At the DFT (r2SCAN) level, tetragonal LaNb2Ru3 (space group No. 123) ((100) plane strained biaxially by +1.6%) (remark: without LO-TO splitting) shows a top zone-centre optical mode of 263 1/cm.
According to DFT (PBEsol), orthorhombic Sn2Si2Ge3C (space group No. 35) has a computed band gap of 0.0 eV.
According to DFT (PBEsol), rhombohedral AgIrS2 (space group No. 166) has a lowest zone-center optical phonon frequency (negative if imaginary) of 67.50 1/cm.
According to r²SCAN+SOC, trigonal BaSi2 (space group No. 164) ((11-20) plane strained biaxially by -1.5%) has a mean atomic volume of 25 Å3/atom. In experiments on unstrained BaSi2 (P-3m1), the volume is 25.20 Å³/atom (diffraction).
At the MACE-MPA-0 (machine-learned potential) level, hexagonal RbPdH3 (space group No. 194) (remark: without LO-TO splitting) shows a top zone-centre optical mode of 1342 1/cm.
According to WC, cubic Na3AgF3Br (space group No. 221) has a me* of 0.45 mₑ.
At the DFT (PBEsol) level, rhombohedral HgPb3STe3 (space group No. 160) shows a heat of formation of -0.2 eV atom⁻¹.
At the DFT-LDA level, tetragonal CsAuC2 (space group No. 123) shows a computed minimum direct energy gap of 1.532 eV.
At the PET-OMAD-S (machine-learned potential) level, TiWCN (space group Pmn21) shows a lowest zone-center optical phonon frequency (negative if imaginary) of 161.4 1/cm.
At the r²SCANh level, trigonal Li3LaAs2 (space group No. 164) (with the lattice vectors of Li3LaSb2) shows a computed minimum direct energy gap of 1.829 eV.
At the DFT (PBEsol) level, In2AlGa3N6 (space group P1) shows a computed band gap of 1.1 eV.
At the hybrid DFT (HSE06) level, trigonal EuLaPd2Sb2 (space group No. 164) shows a magnetic moment of 1.2 Bohr magnetons per atom.